DFT results

Task: estimate the PBE+D3(BJ) result for an isolated sheet of WMoS3Se (space group Cm) (N = 3 layers).
Answer: cleaving energy 0.59 J/m^2

Task: estimate the DFT (LDA) result for Co2NiSi6(11-20) (space group P-3m1) (slab thickness = 3.8 Å).
Answer: ⟨dNN⟩ 2.259 Å, slab thickness between the outermost nuclei 2.046 Å and shortest interatomic distance d_min 2.240 Å

Q: What does DFT-PBE give for Ir3Pd (space group Pm-3m)?
A: The enthalpy of formation is 0.18 eV per atom.

Task: estimate the PBE+D3(BJ) result for an isolated sheet of ordered SnS1.5Se0.5 (space group Pm) (N = 3 layers) (remark: doubtful).
Answer: E_vac − E_CBM 5.30 eV

Task: estimate the DFT-PBEsol result for MnFe3(11-20) (space group P-6m2) (slab thickness = 3.7 Å) (remark: doubtful).
Answer: surface energy 3.86 J/m^2

Q: What does DFT-PBE give for a (001) thin film of CoSi (approx. thickness 9 Å, Ni instead of the outermost Co)?
A: The theoretical bandgap is 0.00 eV.

Q: What does DFT-PBE give for L12 MnPt3 (space group Pm-3m)?
A: The average DOS within approximately ±0.2 eV of the Fermi level is 0.818 states/eV per atom, the ⟨vF⟩ is 4.078 10⁵ m/s, the spin polarization P close to the Fermi level is 23.22 % and the highest spin moment of any atom is 3.811 μB.
As measured, it has an ordered moment of 3.6 μB (for Mn).

Q: What does GFN1-xTB (tight binding) give for In6N5P (space group P3m1)?
A: The bulk modulus is 71 GPa.

Task: estimate the DFT-r2SCAN result for neutral antimony on the indium site (site 3 of 3) in In3Al3AsSb5 (space group Pmm2) (vs. pure elements, 24 atoms/cell).
Answer: formation enthalpy 1.90 eV

Q: What does DFT-PBEsol give for Na4MoWO8 (space group F-43m)?
A: The volume is 13.4 Å³/atom.

Task: estimate the DFT-PBEsol result for ordered Zn0.25Cd0.75Te (space group P-43m).
Answer: enthalpy of formation -0.37 eV per atom

Q: What does PET-MAD-S 1.6 (machine-learned potential) give for tetragonal zircon BiVO4 (space group I41/amd)?
A: The volume is 14.3 Å³/atom.
As measured, it has a volume of 14.63 Å³/atom (diffraction).

Q: What does rev-vdW-DF2 give for Hf3SSe2Te3 (space group P3m1)?
A: The enthalpy of formation is -1.13 eV per atom.

Task: estimate the DFT-PBE result for a neutral lithium self-interstitial in LiCrSSe (space group R3m) (cell size N_atoms = 28).
Answer: greatest distance moved by any host atom 0.434 Å

Task: estimate the r2SCANh result for substitutional sulfur on the iodine site in SbSeI (space group Pnma) (site fraction 1/8).
Answer: theoretical HOMO-LUMO energy gap ΔEHL 0.000 eV

Task: estimate the DFT-PBE result for BaSb2(010) (space group C2/m) (slab thickness = 10.3 Å).
Answer: surface energy 0.35 J/m^2

Task: estimate the DFT-PBEsol result for ordered Sc0.5Al0.5N (space group Cm).
Answer: enthalpy of formation -1.63 eV per atom

Task: estimate the DFT-PBE result for A15 Nb3Pb (space group Pm-3n).
Answer: cell length a 5.368 Å
Measurements on it find a = 5.27 Å (Cr3Si type).

Task: estimate the DFT-PBE result for ordered Zr0.5Ti0.5Si(100) (space group Pmn21) (slab thickness = 3.7 Å).
Answer: surface energy 1.88 J/m^2

Q: What does r2SCAN+D3(BJ) give for an isolated sheet of CdCl2 (space group R-3m) (1L)?
A: The cleaving energy is 0.19 J/m^2.

Q: What does DFT-PBE give for the neutral lithium interstitial in Ge2Si3C3Sn2 (space group P3m1) (vs. pure elements, 30 atoms/cell)?
A: The formation enthalpy is 0.82 eV.

Task: estimate the MEAM (force field) result for CoFe(100) (space group Cmmm) (slab thickness = 8.4 Å).
Answer: surface energy 2.45 J/m^2

Task: estimate the DFT-PBE result for Fe2Co(100) (space group Fmmm) (slab thickness = 7.1 Å).
Answer: WF 3.90 eV

Q: What does DFT-PBEsol give for Cu substituting for Ag in Ag (space group Fm-3m) (1 in 27)?
A: The energy of substitution is 0.37 eV.